DFT results

compound, space group, case, functional, volume [Å³/atom], measured
CsNaNb2O6, Pm, -, r²SCAN, 15, -
KZnP, P4/nmm, -, r²SCAN, 22, KZnP (P63/mmc): volume 24.48 Å³/atom (diffraction)
D022 VNi3, -, -1.5% biaxial strain in the (001) plane, PET-OMAD-S (machine-learned potential), 11, unstrained VNi3 (I4/mmm): volume 11.14 Å³/atom (diffraction)
HfMoSn2S8, C2/m, +1.5% biaxial strain in the (010) plane, PET-OMat-S (machine-learned potential), 24, -
SrOs2O6, P-31m, +1% biaxial strain in the (0001) plane, HSE06, 14, -
GeSi3, P-4m2, +0.8% uniaxial strain along [100], r²SCAN, 21, -
NiAl3, Cmcm, -, HSE06, 14, -
fcc Cu, -, -, GFN1-xTB (tight binding), 14, "volume 11.79 Å³/atom (293 K, diffraction)"
Hg4S2SeTe, I-4, -, PBEsol, 28, -
VGaFe2, P4/mmm, -, HSE06, 11, -
Ti2CCl2 MXene, -, -, r²SCAN+D3(BJ), 15, -
ordered Sr0.5Ca0.5F2, I41/amd, -, r²SCAN, 15, -
ScLaInSn, F-43m, -, HSE06, 27, -
Y2RuCo3, R-3m, -, HISS, 17, -
Ni2Al3, I4/mmm, -, r²SCAN, 12, -
InBrCl2, P1, -, rVV10, 29, -
Na2LiSb, F-43m, -, MACE-MPA-0 (machine-learned potential), 23, -
Au2HgSiS3Te, Cm, +2.25% biaxial strain in the (001) plane, SCAN+rVV10, 24, -
GeTiO4, Cc, +2% biaxial strain in the (100) plane, HSE12, 22, -
Ta3Nb2Rh, P4/mmm, -, HSE06, 17, -
Si3CGe2, I-4m2, -, LDA, 17, -
Ca2SnO4, Pbam, -1.5% biaxial strain in the (001) plane, r²SCAN, 13, unstrained Ca2SnO4 (Pbam): volume 13.02 Å³/atom (diffraction)
3C-AlN, -, at 1.5 GPa, PBEsol, 10, AlN (P63mc) at ambient pressure: volume 10.43 Å³/atom (diffraction)
Sr2NbO4, I4/mmm, +2% uniaxial strain along [110], vdW-DF-cx, 15, -